Simulation summary

compound & symmetry & system & method & cell volume per atom [Å³ per atom] & measured \\
\hline
Ag2BrI3 & Pm & - & r²SCAN+D3(BJ) & 32.5 & - \\
AgIn5 intermetallic & P4/mmm & - & PET-OMAD-S (machine-learned potential) & 23.6 & - \\
In2AuBi3 intermetallic & Cm & - & hybrid DFT (HSE06) & 28.3 & - \\
FrKCl2 (francium potassium chloride) & R-3m & - & DFT (PBEsol) & 36.6 & - \\
CuAsS & P-3m1 & - & MACE-MPA-0 (machine-learned potential) & 19.9 & CuAsS (Pnma): volume 19.35 Å³/atom (298 K, diffraction) \\
TiTaMnNi intermetallic & F-43m & (001) in-plane biaxial strain of +0.5% & PET-MAD-S 1.6 (machine-learned potential) & 13.7 & - \\
CaRu2Zn2B (calcium ruthenium zinc boride) & P4/mmm & - & DFT (r2SCAN) & 15.8 & - \\
In4BN2Sb3 & R3m & - & DFT (PBEsol) & 21.8 & - \\
K3RbPd2O4 (potassium rubidium palladium oxide) & Cm & - & DFT (PBEsol) & 16.3 & - \\
Ti2SiN & P6_3/mmc & - & DFT (r2SCAN) & 12.2 & - \\
Ra2ZnF6 & P-3m1 & - & DFT (r2SCAN) & 15.5 & - \\
Au3VSSe3 & R3m & - & r²SCAN+rVV10 & 25.7 & - \\